DFT results

Compound; Symmetry; Functional; Remark; Total magnetic moment per atom [μB/atom]; observed
Y₂Ca₃Sb₄; #146; r²SCAN; -; 0.00; -
BiOS; #129; r²SCAN+rVV10; -; 0.00; -
InTiWN2; P4/nmm; r²SCAN; -; 0.00; -
HgCdTeSe; Pmm2; r²SCAN+rVV10; -; 0.00; -
Mn₃Ta₂Zr₂; #191; r²SCAN; -; 0.34; -
V₂La₅O₁₂; #5; r²SCAN+U; the magnetic order is undecided; 0.05; -
Zn₃Hf; #74; r²SCAN; -; 0.00; -
Fe3RhGe4; R3; r²SCAN; -; 0.00; -
InPdMgSb₃; #156; r²SCAN+rVV10; -; 0.00; -
Cu₂C; #166; r²SCAN; -; 0.00; -
Pd₃B₇O₁₃Br; #146; r²SCAN; the magnetic order is undecided; 0.12; -
V₃TaO₈; #5; r²SCAN+U; -; 0.33; -
AlBe₂Ge₂N₅; #20; r²SCAN; -; 0.00; -
Pb3YbSn2S8; P1; r²SCAN+rVV10; -; 0.00; -
Ag₄Ca₃Si₃; #63; r²SCAN; -; 0.00; -
wadeite-type TiK₂Si₃O₉; -; HSE06; -; 0.00; -
CoTi2WN5; Pmn21; r²SCAN; -; 0.00; -
Ga₂Ni₃Ge; #191; r²SCAN; -; 0.00; -
GeTa2Te6; P21/c; r²SCAN+rVV10; -; 0.00; -
GaZnSe₂; #129; r²SCAN+rVV10; -; 0.00; -
CuBa₂Se₃; #38; r²SCAN; -; 0.00; -
Sn₂Si; #147; r²SCAN; -; 0.00; -
AlMgCuTe₃; #16; r²SCAN+rVV10; -; 0.00; -
LuMnO₅B; #2; r²SCAN+U; -; 0.00; -
MnGeO₄; #109; HSE06; -; 0.00; -
IrCrSi₂; #221; r²SCAN; -; 0.00; -
BeCu₂GeSe₄; #82; r²SCAN+rVV10; -; 0.00; -
Mg₃SeO₆; #148; r²SCAN; -; 0.00; -
FeOF; #187; r²SCAN+U; -; 0.00; -
Zn3MoO6; Pnma; r²SCAN; -; 0.00; -
Fe2AlB2; P4/mbm; r²SCAN; -; 0.60; Fe2AlB2 (orthorhombic Fe2AlB2 type, Cmmm): saturation moment per atom = 0.5 μB (powder, SQUID magnetometry)
Sn₃Co₃As₄; #15; r²SCAN+rVV10; -; 0.00; -